Simulation summary

Formula, Space group, Case, Functional, Remark, Result, measured
monoclinic MnGeO4, C2/m, -, HSE06, -, effective mass of electrons 0.72 m_e, -
Zr3O, R-3c, +1% biaxial strain in the (11-20) plane, HSE06, -, volume per atom 18.0 Å³ per atom, unstrained Zr3O (R-3c): volume 17.83 Å³/atom (diffraction)
rhombohedral SrMg2Au2Al2, R-3m, -, rSCAN, -, computed band gap E_g 0.00 eV, -
Eu4MgIn3, R-3m, -, PBEsol, -, "elastic stiffness coefficient c13 11.06 GPa; elastic stiffness coefficient c33 87.21 GPa; elastic stiffness coefficient c44 16.54 GPa; maximum local spin moment 6.854 μ_B; Poisson's ratio ν_H in the Hill approximation 0.276; speed of sound (longitudinal, polycrystalline) 2.973 km/s", -
monoclinic CuZnScSe3, Cm, -, MACE-MPA-0 (machine-learned potential), without LO-TO splitting, highest optical phonon frequency at Γ 287 1/cm, -
cubic Np3Tl, Pm-3m, -, LDA, -, density of states within about 0.2 eV of the Fermi energy 3.536 states/eV per atom; average Fermi velocity 1.266 10⁵ m/s; spin polarisation near the Fermi level 24.71 %; maximum local spin moment 2.320 μ_B, -
MnIrCoPb, F-43m, -, PET-OMat-S (machine-learned potential), -, "speed of sound (longitudinal, polycrystalline) 3.892 km/s; polycrystalline transverse sound velocity 1.863 km/s; Debye temperature Θ_D from the average sound velocity 249.1 K", -
orthorhombic NaHCl2, Pnnm, +3% uniaxial strain along [010], vdW-DF-cx, -, computed band gap E_g 5.98 eV, -
monoclinic Ni5AgCu4Bi2, Cm, -, PBEsol, -, formation enthalpy 0.18 eV atom⁻¹, -
tetragonal BaCoO2, P4/nmm, -, PBEsol, not the ground state, volume per atom 14.3 Å³ per atom, BaCoO2 (P3121): volume 16.62 Å³/atom (diffraction)
rhombohedral TaWZr2C4, R-3m, -, N12, -, volume per atom 11.3 Å³ per atom, -
tetragonal Pt8Cu, I4/mmm, -, MACE-MPA-0 (machine-learned potential), without LO-TO splitting, highest optical phonon frequency at Γ 172 1/cm, -